First-principles data

Crystal	Symmetry	System	Theory	Remark	Volume [Å³ per atom]	measured
Hf3Ni3Ge2Si	P-62m	+2.4% biaxial strain in the (10-10) plane	SevenNet-0 (machine-learned potential)	-	15.3	-
HfZrAg	I4mm, tetragonal	-	PBEsol	-	20.2	-
Sc₅Pt₄Sn	P4/mmm, tetragonal	under uniaxial strain of +2.4% in the [100] direction	r2SCAN	doubtful: the k-mesh, or the interpolation on it, may be too coarse	18.9	-
Mn₃Si₄	I4/mmm, tetragonal	ferromagnetically ordered	PBEsol	-	10.9	-
NaAgGa2Se4	I-42m	-	PBEsol	-	25.4	-
MnFe₄Pt₃Ni₄	Pmmm, orthorhombic	-	MACE-MPA-0 (machine-learned potential)	-	12.9	-
elpasolite Cs₂AgBiCl₆	-	-0.75% equibiaxial strain in (001)	SevenNet-0 (machine-learned potential)	-	32.8	unstrained Cs2AgBiCl6 (Fm-3m): volume 31.43 Å³/atom (293 K, diffraction)
CrRuP	Pnma, orthorhombic	-	PBEsol	-	12.7	-
CdH₁₂TeO₉	R3, rhombohedral	at 3 GPa	PBEsol	-	8.6	-
BeCdPb₂As₄	I4̄, tetragonal	under uniaxial strain of -1.2% in the [110] direction	PBEsol	-	25.9	-
Co₅Cu	P2/m, monoclinic	-1.5% equibiaxial strain in (010)	MEAM (force field)	-	11.1	-
BeS	P3̄m1, trigonal	-	HSE06+D3	-	15.8	-
LiZrNiIn	P4̄3m, cubic	-	MACE-MPA-0 (machine-learned potential)	-	16.7	-
PdNiGe₂	P2₁/m, monoclinic	-	PBEsol	-	14.5	-
V₂AlN	P6₃/mmc, hexagonal	-	r2SCAN+rVV10	-	11.4	-
Ca₄Se₃	R3̄m, rhombohedral	-	optPBE-vdW	-	29.3	-